Ta3SeS5, 2D slab by DFT-PBE (remark: doubtful: it includes the strain energy of another functional's geometry) => E_mix (reference: TaS2 and TaSe2 sheets of the same type) -0.238 meV/atom
ZrTi4N5 (R-3m), B substituting for N (site 1 of 3), 20% B by DFT-PBEsol => a 3.052 Å, unit-cell edge length c 37.72 Å, mean dopant-site bond length (CN = 6) 2.195 Å, volume change per atom 3.611 %
HfTiO4 (Pc), (010) surface, 9.9 Å film by DFT-PBEsol => surface energy γ 1.5 J m⁻²
NiAl2 (Immm), (001) surface, 8.0 Å film by DFT-PBE => WF 4.2 eV
fluorite-type CoSi2 (Fm-3m), (111) surface, 12.3 Å film by DFT (LDA) => mean density of states in a window of roughly ±0.2 eV centred on EF 0.521 states/eV per atom
Mg2SnBr6, neutral antisite Sn on the Mg sublattice in a sheet, 27-atom simulation cell by DFT-PBE => thickness between the outermost atoms 3.565 Å, mean outward displacement of first-shell atoms from the defect site 0.268 Å, maximum host-atom displacement 0.553 Å
TaW2, (10-10) surface slab, ~8 Å thick ({211} of the parent cubic lattice) by LDA (VWN) => mean density of states in a window of roughly ±0.2 eV centred on EF 0.998 states/eV per atom
graphite (carbon) (P6_3/mmc), 2D slab, layer count 1 by DFT (LDA) (remark: doubtful) => WF 4.5 eV [measured: C (P63/mmc): work function 4.8 eV (film, 7 layers, Kelvin probe force microscopy in ultra-high vacuum)]